Calculated properties

dysprosium orthovanadate in I41/amd was studied in LAK, where its atomic volume equals 13.5 Å3/atom. When it is measured, the volume is 13.34 Å³/atom (diffraction).
ZrSeS in P3m1 was studied in r²SCAN0, where its atomic volume equals 25.5 Å3/atom.
Within PBE0, T′-neodymium copper oxide in I4/mmm is found to have a static relative permittivity of 16.5. Experimentally, it has a static permittivity of 19.3 (single crystal, in the basal plane, 300 K, infrared reflectance).
Within r²SCAN, cubic Sc2O3 in Ia-3 is found to have an incompressibility of 182 GPa. Measurements on Sc2O3 (Ia-3) find a bulk modulus of 154 GPa.
layered lithium cobaltate in R-3m was studied in r²SCAN+rVV10, where its top Γ-point phonon frequency ν_max with the long-range dipole-dipole (LO-TO) correction equals 693 cm^-1.
CaSnO3 in Pnma was studied in HSE06, where its ΔHf equals -2.30 eV per atom.
Within r²SCAN0, cubic sodium chlorate is found to have a high-frequency dielectric constant of 2.22. Experimentally, it has an electronic permittivity of 2.26 (square of refractive index, labelled sodium D line).
La4InSbS9 in P41212 was studied in revPBE+D3, where its computed Eg (direct) equals 2.25 eV. When it is measured, the optical gap is 2.07 eV.
ferberite (ferrous tungstate) was studied in revPBE+D3 (remark: D3 may have made this false), where its Fe spin moment equals 3.31 Bohr magnetons. In the lab, it shows an ordered moment of 4.75 μB (for Fe, at 30 K, by neutron diffraction, on a powder).
MgZn2-type HfMn2 was studied in HSE06+D3 (remark: in its own antiferromagnetic order), where its net magnetization equals 0.00 μ_B/atom.
Th3P4-type La3S4 was studied in rVV10, where its isotropic shear modulus equals 26.9 GPa, its effective isotropic Young modulus Y equals 72.2 GPa, its polycrystalline Poisson's ratio ν equals 0.344, its second-order elastic constant C11 equals 112 GPa, its second-order elastic constant C12 equals 59.8 GPa and its second-order elastic constant C13 equals 59.8 GPa.
Within PBE, alpha-lithium iodate is found to have a unit cell dimension a of 5.535 Å and a length of lattice vector c of 5.305 Å. Experimentally, it has a = 5.482, c = 5.171 Å (α, 298 K).
monazite-type lead(II) chromate (on the r2SCAN structure) was studied in CAM-B3LYP, where its computed electronic band gap equals 5.70 eV. As measured, it has a band gap of 2.3 eV.
distorted inverse spinel lithium copper vanadate was studied in PBE+U, where its atomic volume equals 10.8 Å3/atom. Experiment gives it a volume of 10.26 Å³/atom (diffraction).
blue vitriol (CuSO4·5H2O) was studied in HSE06+D3, where its computed electronic band gap equals 4.50 eV.
1T-VSe2 in P-3m1 was studied in PBE0, where its atomic volume equals 23.8 Å3/atom.